Lattice constant c: calculated and measured

### langasite-type Ba3Ga3Si2TaO14
| source | value | notes |
|---|---|---|
| DFT-PBEsol | 5.176 Å | calculated |
| hybrid DFT (HSE06) | 5.192 Å | calculated |
| measured | 5.192 Å | 298 K, diffraction |

### KTe (P-62m)
| source | value | notes |
|---|---|---|
| DFT (r2SCAN) | 6.538 Å | calculated |
| DFT-PBEsol | 6.382 Å | calculated |
| measured | 6.478 Å | diffraction |

### TeBiBr (P3m1)
| source | value | notes |
|---|---|---|
| r2SCAN+D3(BJ) | 6.629 Å | calculated |
| measured | 6.47 Å | - |
| measured | 6.449 Å | 295 K, powder X-ray diffraction |

### 1T-GeI2
| source | value | notes |
|---|---|---|
| DFT-PBE | 7.757 Å | calculated |
| DFT (r2SCAN) | 7.169 Å | calculated |
| revPBE+D3 | 6.789 Å | calculated |
| r2SCANh | 7.16 Å | calculated |
| vdW-DF2 | 7.148 Å | calculated |
| hybrid DFT (HSE06) | 7.538 Å | calculated |
| r2SCAN+D3 | 6.937 Å | calculated |
| DFT-PBEsol | 6.908 Å | calculated |
| measured | 6.79 Å | CdI2 type |

### C14 Laves phase Na2Ba (P63/mmc)
| source | value | notes |
|---|---|---|
| DFT (r2SCAN) | 11.9 Å | calculated |
| measured | 11.999 Å | diffraction |

### LaH3O3 (P63/m)
| source | value | notes |
|---|---|---|
| DFT (LDA) | 3.747 Å | calculated |
| measured | 3.86 Å | hexagonal |

### HfNCl (R-3m)
| source | value | notes |
|---|---|---|
| hybrid DFT (HSE06) | 30.63 Å | calculated |
| PBE+D3(BJ) | 27.56 Å | calculated |
| measured | 27.711 Å | single crystal, single-crystal X-ray diffraction |
| measured | 27.7 Å | powder |
| measured | 27.71 Å | beta (SmSI-type), hexagonal setting, powder XRD |

### LaRhGe3 (I4mm)
| source | value | notes |
|---|---|---|
| DFT (r2SCAN) | 10.08 Å | calculated |
| DFT-PBE | 10.15 Å | calculated |
| DFT-PBEsol | 10.02 Å | calculated |
| measured | 10.046 Å | 300 K, neutron powder diffraction |
| measured | 10.049 Å | body-centred tetragonal, non-centrosymmetric, 300 K, powder XRD |